DFT results

crystal, space group, case, functional, remark, theoretical band gap [eV], expt.
KScTi2O6, Amm2, -, LDA, -, 2.33, -
ordered CdS0.5Se0.5, P3m1, -, GLLB-SC, -, 1.77, -
ordered InAs0.5Sb0.5, P3m1, -, HSE03, -, 0.00, "InAs0.5Sb0.5 (alloy, zinc blende, F-43m): band gap = 0.11 eV (film, 5 K, magneto-infrared transmission)"
ordered Ge0.25Si0.75O2, C2/m, -, PBE, -, 3.55, -
ordered ZnS0.75Se0.25, P3m1, +0.5% biaxial strain in the (0001) plane, HSE06@PBE, -, 2.73, -
Nb2O5, Pmm2, -, PBEsol, -, 1.36, Nb2O5 (phase not stated): band gap = 3.48 eV
ordered In0.25Ga0.75P, P-4m2, on the lattice of InGa3As4, PBEsol0, -, 1.96, -
WTiO4, Pmn21, -, PBEsol, -, 0.00, -
gamma-GaSe, R3m, +1% biaxial strain in the (0001) plane, HSE06@PBE, -, 1.41, unstrained GaSe (R3m): band gap = 2.0 eV
Li3N, P6/mmm, "+2% biaxial strain in the (0001) plane, other dimensions held", PBE, -, 1.00, unstrained Li3N (P6/mmm): band gap = 2.2 eV (300 K)
PbSiGe2, P3m1, -1.5% uniaxial strain along [0001], r2SCAN+rVV10, -, 0.00, -
LiPd2Sb, Fm-3m, -, rev-vdW-DF2, -, 0.00, -
ordered In0.75Al0.25P, Amm2, +2% uniaxial strain along [010], HSE06@PBE, -, 1.53, "In0.75Al0.25P (alloy, P63mc): band gap = 2.05 eV (nanostructure, 300 K, cathodoluminescence)"
Ni6MnO8, R-3m, +0.5% biaxial strain in the (0001) plane, PBE, doubtful, 0.97, -
α-Cs3Sb2Cl9, P321, -0.75% biaxial strain in the (11-20) plane, PBE0@PBE, -, 3.73, "unstrained Cs3Sb2Cl9 (P321): optical gap = 2.86 eV (single crystal, 295 K, UV-vis absorption edge)"
Pt2NiCu3, P-3m1, +2% biaxial strain in the (0001) plane, PBEsol, -, 0.00, -
BaSrPdO3, Imm2, at 3 GPa, HSE06@PBE, -, 2.14, -
BaCaIrO4, I4mm, -, PBEsol, -, 0.00, -
Cu3FeSb2, P4mm, -, r²SCAN, -, 0.00, -
cubic CsSnBr3, Pm-3m, -, GW (G0W0 from PBE), -, 0.96, -
Na2TaNbO6, R3, -, HSE06@PBE, -, 4.56, -
Mo3ReS8, Imm2, +0.5% biaxial strain in the (010) plane, GFN1-xTB (tight binding), doubtful: it relaxed to a cell whose proportions differ from the given one's by over 8%, 0.00, -
BeSeO4, I-4, -, r2SCANh, -, 6.17, -
YAl7N8, P4/mmm, at 1.5 GPa, PBEsol, -, 0.25, -
MoSTe, Cm, +3% uniaxial strain along [001], GW (G0W0 from PBEsol), -, 0.82, -
ordered Na1.5Li1.5Bi, P3m1, -, WC, doubtful: the gap is so narrow that the bands may be crossed or inverted, 0.08, -
ordered Ga0.4Al0.6P, C2, -, HSE06@PBE, -, 2.29, -
ZnGaPS, R3m, -1% biaxial strain in the (0001) plane, LDA (VWN), -, 1.66, -
ordered PbGe2.5Si2.5, P3m1, +1.6% biaxial strain in the (0001) plane, r²SCAN, -, 0.00, -
SnCO4, R-3m, -, r²SCAN, -, 2.36, -
high-temperature clinoenstatite (MgSiO3), C2/c, +0.75% biaxial strain in the (001) plane, HSE06@PBE, -, 6.29, "unstrained MgSiO3 (enstatite, Pbca): band gap = 8.8 eV (300 K, normal-incidence specular reflectance)"
SnGe2O6, C222, -, SCAN, -, 3.16, -